DFT results

## L21 Co₂TiSn
r²SCAN results
lattice constant a: 6.064 Å
observed: a = 6.072 Å (295 K, X-ray powder diffraction)

## K₂Ce(PO₄)₂ [I4₁/amd, No. 141]
r²SCAN0 results
theoretical least direct gap: 4.40 eV
observed: K2Ce(PO4)2 (P21/c): band gap 2.46 eV (optical absorption)

## spinel ZnCr₂O₄
revTPSS results
remark: without LO-TO splitting
highest zone-center phonon frequency: 665 cm-1
observed: highest zone-centre phonon 688 cm⁻¹ (cubic spinel, single crystal, 300 K, Raman scattering)

## Nb₂CAs MAX phase [P6₃/mmc, No. 194]
HSEsol results
remark: the same as without the splitting, since it is a metal in HSEsol
highest phonon at Γ with LO-TO splitting: 646 cm⁻¹